First-principles data

Compound	Symmetry	System	Method	Volume per atom [Å3/atom]	experiment
Ti3O5	Cmc21	-	r²SCAN+U	12	Ti3O5 (Cmcm): volume = 10.77 Å³/atom (diffraction)
ordered Ba0.5Ca0.5Cl2	Pmc21	-	r²SCAN+rVV10	26	-
TcO(SO4)	C2/c	-	HSE06 hybrid DFT	12	-
Al3PSe3	Cm	-	HSE06 hybrid DFT	24	-
alpha-La2S3	-	-	r²SCAN+rVV10	25	volume = 25.78 Å³/atom (diffraction)
PbSnS3	Cmce	-	r2SCAN meta-GGA	29	-
ZrAl4	P4/nmm	-	r2SCAN meta-GGA	17	-
YBe2B2	I4/mmm	-	r2SCAN meta-GGA	11	-
NaBaBi	P-62m	-	r2SCAN meta-GGA	37	volume = 36.16 Å³/atom (diffraction)
YRu5Si3B	P4/nmm	no spin	r2SCAN meta-GGA	14	-
YP3O9	C2221	-	r²SCAN0	12	YP3O9 (P21/m): volume = 14.33 Å³/atom (diffraction)
vacancy-ordered double perovskite Cs2TeBr6	-	-	r2SCAN meta-GGA	38	volume = 35.85 Å³/atom (diffraction)
Zr2Ir6C	Fm-3m	spin polarization neglected	r2SCAN meta-GGA	15	-
CeHf3N4	I4/mmm	-	r2SCAN meta-GGA	13	-
Cr6GaGe	Pm-3	-	r2SCAN meta-GGA	13	-
YbAuIn2	Cmcm	-	GGA-PBE	24	volume = 23.16 Å³/atom (diffraction)